Computed values

With optB88-vdW, we obtain for InGaAl2N4 (space group R3m) (biaxial ε∥ = -3.6%, (0001) plane) a calculated smallest direct gap of 0.989 eV.
Calculations on hexagonal GaP (at 1.5 GPa) with RS-DDH yield a calculated smallest direct gap of 2.144 eV. Experimentally, GaP (P63mc) has a band gap of 2.19 eV (nanostructure, film, 10 K, photoluminescence excitation).
With HSE06+D3(BJ), we obtain for PdSnSe4 (space group C2/m) a calculated smallest direct gap of 0.667 eV.
Calculations on Al7N2P4As (space group R3m) with hybrid DFT (HSE06) yield a calculated smallest direct gap of 0.401 eV and a hole mass (harmonic mean over directions) of 0.343 m_e.
With GW (G0W0@HSE06), we obtain for chalcopyrite ZnSnAs2 (biaxial ε∥ = +1%, (001) plane) a calculated smallest direct gap of 0.653 eV. In experiments on unstrained ZnSnAs2 (I-42d), the band gap is 0.59 eV (single crystal).
With r2SCANh, we obtain for CsLiSO4 (space group F-43m) (on the lattice of CsLiSeO4) a calculated smallest direct gap of 6.449 eV.
With HSE06+D3, we obtain for α-KrF2 (at 8 GPa) a calculated smallest direct gap of 5.237 eV.
With MS1, we obtain for ScPb2TaO6 (space group Amm2) a calculated smallest direct gap of 3.170 eV.
With hybrid DFT (HSE06), we obtain for Sr2SeTe (space group R-3m) a calculated smallest direct gap of 3.249 eV.
With HISS, we obtain for CsNa2LaCl6 (space group R3) (constrained to the CsNa2YCl6 lattice) a calculated smallest direct gap of 7.247 eV.
Calculations on Al2PAs (space group Pmc2_1) (constrained to the Al2PSb lattice) with CAM-B3LYP yield a calculated smallest direct gap of 4.948 eV.
With TASK, we obtain for Bi3SbS3Te3 (space group Pm) (-0.8% uniaxial strain along [010]) a calculated smallest direct gap of 1.070 eV.